Computed values

According to MACE-MPA-0 (machine-learned potential), AlIn$_{3}$Sb$_{3}$N in R3m has a volume of 28.0 Å³ per atom.

At the DFT-PBE level, a neutral Zr vacancy (site 2 of 2) in HfZr4C2N3 in C2/m (30-atom cell) shows a density of states within about 0.4 eV of the Fermi level of 0.230 states/eV per atom.

According to HSE06@PBE, a ZnGeN$_{2}$(010) slab in P2$_{1}$/c (15.9 Å thick) has a calculated smallest direct gap of 2.854 eV. When bulk ZnGeN2 (beta-NaFeO2-type orthorhombic, Pna21) is measured, the band gap is 3.4 eV (powder, UV-vis diffuse reflectance).

At the DFT-PBE level, a neutral monovacancy ($\mathrm{V_{Sn}}$) in face-centered cubic Sn (27 atoms per supercell) shows a mean outward shift of the defect site's first shell of neighbours of -0.006 Å and a largest shift of a host atom of 0.014 Å.